trigonal ordered Sn0.25Ge0.125Si0.625 in P3m1, No. 156, (0001) biaxial strain, ε = +1.6% | OFR2 | volume 24 Å³/atom
tetragonal TiCo2Al3 in P4/mmm, No. 123 | rSCAN | formation energy -0.5 eV/atom
trigonal Mg2TiO4 in P-3m1, No. 164 | DFT-r2SCAN (remark: without LO-TO splitting) | highest zone-center phonon 772 cm-1 [observed: Mg2TiO4 (alloy, Fd-3m): highest zone-centre phonon = 728 cm⁻¹ (Raman spectroscopy)]
orthorhombic CsNa2Bi in Pmmn, No. 59 | DFT-PBEsol | density of states within about 0.4 eV of the Fermi level 0.389 states/eV per atom
monoclinic GaAl3PN2As in Pm, No. 6 | DFT-r2SCAN | density 3.846 g/cm³ | mean distance to the nearest neighbour 2.045 Å | lattice constant a 5.706 Å | lattice constant b 3.527 Å | lattice constant c 6.105 Å | β of the conventional cell 90.29 °
rhombohedral graphite (C) in R-3m, -2.4% biaxial strain in the (0001) plane | r2SCAN+rVV10 | energy relative to the unstrained cell 43.45 meV/atom | mean in-plane stress, positive in tension -35.01 GPa
cubic Sr3ZnN in Pm-3m, No. 221 | DFT-r2SCAN | density of states within about 0.2 eV of the Fermi level 0.660 states/eV per atom | Drude plasma energy (mean over directions) 3.027 eV | resistivity times mean free path, ρλ (mean over directions) 23.64 10⁻¹⁶ Ω m²
tetragonal CdAc2O4 in I4/mmm, No. 139, constrained to the MgAc2O4 lattice | MACE-MPA-0 (machine-learned potential) (remark: without LO-TO splitting) | highest zone-center phonon 870 cm-1
trigonal Zr3S4Te2 in P3m1, No. 156, (0001) biaxial strain, ε = -1% | HSE12s | density of states within about 0.2 eV of the Fermi level 0.168 states/eV per atom
rhombohedral Mg2Cu3As in R-3m, No. 166 | DFT-HSE06 (remark: without LO-TO splitting) | highest zone-center phonon 274 cm-1
monoclinic CsHI2 in C2/c, No. 15 | DFT (LDA) | electron effective mass 0.35 m_e
InGaN2 in R-3m, at 3 GPa | DFT-r2SCAN | volume 11 Å³/atom